compound, space group, case, method, remark, theoretical band gap [eV], experiment
Ta3Tl2S6, R32, -, AM05, -, 0.00, -
VZrCN, R3m, +1% uniaxial strain along [0001], TPSS, -, 0.00, -
ScNiLiAl, F-43m, -, MS2, -, 0.00, -
KAgO2, Pmmm, "-3% (001) biaxial strain, out-of-plane dimension fixed", r²SCAN, -, 1.03, -
BaSrSc4O8, P-31m, -, DSH, -, 6.89, -
ScTa6Nb2, P-3m1, +2% uniaxial strain parallel to [11-20], r²SCAN, -, 0.00, -
Li2HgSiSSe3, P1, "P1 chemical order, 50% hetero-pairs", HSE06, -, 2.13, -
Cu2Ni3Sn2, Cm, under +1.5% shear between [100] and [010], LDA, -, 0.00, -
C2HgN2Se2, C2/m, at 0.5 GPa, r2SCAN+D3(BJ), -, 2.07, -
Ag2CdSiSe2Te2, Fmm2, -, HSE06, -, 0.92, -
NbWGe2Si2, C2/m, -, LDA, -, 0.00, -
LuPd3, Pm-3m, -, LDA+SOC, -, 0.00, "band gap = 0 eV (a metal, no gap)"
Ru6SiSb, P4/mmm, -, r²SCAN, doubtful: it relaxed to a cell whose proportions differ from the given one's by over 8%, 0.00, -
Rh3Co5, Pmm2, -, BEEF-vdW, -, 0.00, -
Cu2ZnGeS3Te, P1, -, r²SCAN, -, 0.24, -
Sr2Ca2SiGe, Imma, -, PBE0, -, 1.49, -
La2Co17, R-3m, -, HSE12s, -, 0.00, -
C3H9ClSi, P2_1/m, pressure: 0.5 GPa, LDA, -, 5.61, -
Pb2Si7C, R3m, -, HSE06, -, 0.00, -
Ca2ZrSnO6, Pmm2, on the lattice of Pb2ZrSnO6, HSE06, -, 4.60, -
magnesium orthosilicate, P-3m1, -, HSE06, -, 6.63, "Mg2SiO4 (forsterite, Pnma): optical gap = 7.5 eV (single crystal, onset of absorption, possibly excitonic, band gap may be higher, optical transmission)"
Zr3B4, Immm, -, SOGGA11, -, 0.00, -
cadmium silicon arsenide, Pmn2_1, -, HSE06, -, 0.00, "CdSiAs2 (chalcopyrite, I-42d): band gap = 1.52 eV (300 K, direct, undoped)"
TaMo4Se10, P1, pressure: 4.5 GPa, HSE06+D3(BJ), -, 0.00, -
Cd8S6TeSe, Pm, -, N12-SX, -, 1.11, -
HfMo3Se2Te6, P3m1, -, HSE12, -, 0.00, -
Ag2HgGeTe2S2, C2, -, LDA, -, 0.00, -
CoAsO4, C2/m, -, PBEsol, -, 1.06, -
Bi2TeO6, Cmce, -1% biaxial strain in the (100) plane, HSE06, -, 2.82, -
Ru3IrNiAl5, P4mm, -, PBEsol, -, 0.00, -
Ni3Te4, C2/m, -, revTPSS, -, 0.00, -
IrN2, P21/c, -, r²SCAN, -, 0.42, -